First-principles data

Compound  Symmetry  System  Theory  Remark  Result  measured
hexagonal MoTe$_{2}$  -  biaxially strained by -0.75% in the (11$\bar{2}$0) plane  rVV10  -  calculated band gap E$_{g}$ 0.65 eV  unstrained MoTe2 (2H, P63/mmc): band gap 1.0 eV
ZnCdCs$_{2}$F$_{6}$  Fm$\bar{3}$m  -  GGA-PBEsol  without LO-TO splitting  highest phonon wavenumber at q = 0 (without LO–TO splitting) 449 cm^-1  -